Simulation summary

1. AgCuO (Cmme), +2.4% uniaxial strain along [001]: PBE cell volume per atom 15.8 A^3/atom
2. B20 AlPt (P2₁3, no. 198): r2SCAN cell volume per atom 14.5 A^3/atom
3. dhcp Au: RPBE cell volume per atom 18.8 A^3/atom [experiment: Au (Fm-3m): volume 16.88 Å³/atom (293 K, diffraction)]
4. hexagonal AlYO₃: PET-OMat-S (machine-learned potential) cell volume per atom 12.0 A^3/atom [experiment: volume 12.34 Å³/atom (diffraction)]
5. InP, under biaxial strain of +2% in the (001) plane: PBE cell volume per atom 26.9 A^3/atom [experiment: unstrained InP (F-43m): volume 25.41 Å³/atom (diffraction)]
6. Sc₂Ge₂Te₅ (P3̄m1, no. 164), P = 4 GPa: rev-vdW-DF2 cell volume per atom 26.2 A^3/atom
7. In₂AlGa₃N₆ (P31m, no. 157), -1.5% uniaxial deformation along [11̄00]: GFN1-xTB (tight binding) cell volume per atom 14.0 A^3/atom
8. Co₆MgGe₆ (P6/mmm, no. 191): r2SCAN cell volume per atom 12.8 A^3/atom [experiment: volume 13.27 Å³/atom (diffraction)]
9. ZrFe₂Si₂ (I4/mmm, no. 139): MACE-MPA-0 (machine-learned potential) cell volume per atom 14.0 A^3/atom
10. ordered Zr₀.₅Ti₀.₅Si₂ (F222, no. 22): PBE cell volume per atom 15.5 A^3/atom
11. PtGe₂ (P6/mmm, no. 191): PET-OMat-S (machine-learned potential) cell volume per atom 17.4 A^3/atom [experiment: PtGe2 (Pnnm): volume 17.39 Å³/atom (diffraction)]
12. Ni₅PtMn₂ (P4/mmm, no. 123), -1% uniaxial deformation along [100]: PBEsol cell volume per atom 11.4 A^3/atom
13. ordered InP₀.₃₇₅As₀.₆₂₅ (Pm, no. 6), under biaxial strain of +1% in the (001) plane: r2SCAN cell volume per atom 27.8 A^3/atom
14. HfTa2C3 (P-3m1), -1% uniaxial strain along [1-100]: PBE cell volume per atom 11.4 A^3/atom
15. PdBaF₄ (I4/mcm, no. 140): revPBE cell volume per atom 18.7 A^3/atom
16. AuIrMo₆ (Pm3̄, no. 200), under biaxial strain of +1% in the (110) plane: PET-OMAD-S (machine-learned potential) cell volume per atom 15.4 A^3/atom
17. NiLi₅F₈ (C2/m, no. 12): PBE+U cell volume per atom 10.2 A^3/atom
18. ordered Sc₀.₈Al₀.₁In₀.₁N (R3̄m, no. 166), P = 3 GPa: PBE cell volume per atom 11.2 A^3/atom
19. ZnHgPbTe₃ (P3m1, no. 156): PBE cell volume per atom 37.6 A^3/atom
20. BC₂N (P222₁, no. 17): vdW-DF2 cell volume per atom 6.3 A^3/atom
21. ordered In₀.₅Ga₀.₅P₀.₅As₀.₅ (P3m1, no. 156), under biaxial strain of +1.2% in the (0001) plane: PET-OMAD-S (machine-learned potential) cell volume per atom 24.5 A^3/atom
22. Na (Im3̄m, no. 229): EAM (force field) cell volume per atom 39.5 A^3/atom [experiment: volume 39.49 Å³/atom (293 K, diffraction)]
23. BaCd2CSe (P3m1), -1% biaxial strain in the (0001) plane: PBE cell volume per atom 24.1 A^3/atom
24. TaNbCN (P4/mmm), +2.4% biaxial strain in the (001) plane: PBE cell volume per atom 11.4 A^3/atom
25. ordered Hf₀.₅Ti₀.₅O₂ (I4̄m2, no. 119), P = 12 GPa: revPBE cell volume per atom 12.4 A^3/atom
26. C14 Mn₂Ta: SevenNet-l3i5 (machine-learned potential) cell volume per atom 13.2 A^3/atom [experiment: volume 13.26 Å³/atom (diffraction)]
27. 2H-AlP, P = 0.5 GPa: PBE+D3 cell volume per atom 20.4 A^3/atom
28. ZrSi5N8 (I-4), +0.8% uniaxial strain along [100]: PBE cell volume per atom 10.7 A^3/atom
29. Al2PSb (R-3m): SevenNet-l3i5 (machine-learned potential) cell volume per atom 19.6 A^3/atom
30. NbTiO₄ (I4̄m2, no. 119), under biaxial strain of +1.2% in the (001) plane: MACE-MPA-0 (machine-learned potential) cell volume per atom 12.6 A^3/atom
31. In4AlGaAs2Sb4 (Cm): PBEsol cell volume per atom 30.4 A^3/atom
32. AlZr₂ (I4/mcm, no. 140), under biaxial strain of +1% in the (001) plane: SevenNet-l3i5 (machine-learned potential) cell volume per atom 21.3 A^3/atom